Task: estimate the HSE06 hybrid DFT result for monoclinic NpYTl2Cl8 (P2/m).
Answer: calculated energy gap 3.34 eV

Task: estimate the r2SCAN meta-GGA result for monoclinic Ti2Na5S6 (C2/c).
Answer: calculated energy gap 1.17 eV

Q: What does HSE06 hybrid DFT give for Pd3CrTe8 (C2/m)?
A: The calculated energy gap is 0.00 eV.

Task: estimate the HSE06 hybrid DFT result for ZnN2F2 (P-3m1).
Answer: calculated energy gap 7.40 eV

Q: What does r2SCAN meta-GGA give for monoclinic Co3GeSe5 (P2/m)?
A: The calculated energy gap is 0.00 eV.

Task: estimate the r2SCAN meta-GGA result for monoclinic Zn4PtPd (C2/m).
Answer: calculated energy gap 0.00 eV

Task: estimate the r2SCAN meta-GGA result for triclinic Al6Ga12Cr (P-1).
Answer: calculated energy gap 0.00 eV

Task: estimate the r2SCAN meta-GGA result for monoclinic Sn4Pt2Ni (C2/m).
Answer: calculated energy gap 0.00 eV

Task: estimate the r2SCAN meta-GGA result for cubic GaMn4Se8 (F-43m).
Answer: calculated energy gap 0.00 eV

Q: What does HSE06 hybrid DFT give for triclinic Ag3SeS (P-1)?
A: The calculated energy gap is 0.00 eV.

Task: estimate the r2SCAN meta-GGA result for hexagonal Os2Hf (P63/mmc).
Answer: calculated energy gap 0.00 eV
When it is measured, the band gap is 0 eV (a metal, no gap).

Task: estimate the HSE06 hybrid DFT result for ZrVO4 (I41md).
Answer: calculated energy gap 2.11 eV